Computed values

At the DFT-PBE level, NaNCO (space group No. 160) (under uniaxial strain of +2.4% in the [0001] direction, other dimensions fixed) shows an energy relative to the unstrained cell of 1.824 meV/atom and a uniaxial stress, positive in tension of 1.953 GPa.
According to HSEsol, CuAu-I ordered InGaAs2 (space group P-4m2) has a calculated smallest direct gap of 0.607 eV. Experimentally, Ga0.5In0.5As (alloy, F-43m) has a band gap of 0.75 eV.
According to DFT-r2SCAN, zinc-blende CdS (uniaxially strained by -0.75% along [111]) has a calculated band gap of 1.32 eV. In the lab, unstrained CdS (zincblende, F-43m) shows a band gap of 2.4 eV (300 K, direct).
At the MACE-MPA-0 (machine-learned potential) level, InGaAl2N4 (space group P-42m) (+1.5% biaxial strain in the (100) plane) shows a volume of 12.2 Å³/atom.
At the PBE+U level, Li3Fe4SbO8 (space group C2/m) shows a volume of 10.4 Å³/atom.
According to DFT-PBE, Mo4FeCoB4 (space group No. 83) (ε_biax = -1% in the (110) plane) has a volume of 10.3 Å³/atom.
According to r2SCAN0, Pb2FeTaO6 (space group No. 225) (uniaxially strained by +2% along [111]) (remark: not the ground state) has a net moment of 0.50 μB/atom.
According to DFT-PBE, TiCo2Al (space group No. 123) has a lattice constant a of 4.112 Å, a lattice constant c of 2.930 Å, a density of 6.459 g/cm³, a mean distance to the nearest neighbour of 2.525 Å, a shortest distance from Co to its first shell of neighbours of 2.525 Å and a longest distance from Co to its first shell of neighbours of 2.525 Å.
According to PET-OMAD-S (machine-learned potential), InB3N2P2 (space group No. 156) (remark: doubtful: it includes the strain energy of another functional's geometry) has an energy of formation of 0.51 eV/atom.
At the DFT-r2SCAN level, ordered Sn0.25Si0.75 (space group No. 5) (in the GeSi3 lattice) shows a mean distance to the nearest neighbour of 2.354 Å and a mean distance from the Sn site to its 4 nearest neighbours of 2.570 Å.
At the MACE-MPA-0 (machine-learned potential) level, rhombohedral BiFeO3 (space group R3c) (-0.5% uniaxial strain along [11-20]) (remark: not the ground state) shows a volume of 13.1 Å³/atom. In the lab, unstrained BiFeO3 (R3c) shows a volume of 12.47 Å³/atom (295 K, diffraction).
According to HSE06+D4, α-Si3N4 (space group No. 159) (biaxially strained by +1% in the (11-20) plane, cell otherwise fixed) has a calculated band gap of 6.10 eV. Experimentally, unstrained Si3N4 (P31c) has an optical gap of 5.6 eV (powder, diffuse reflectance edge).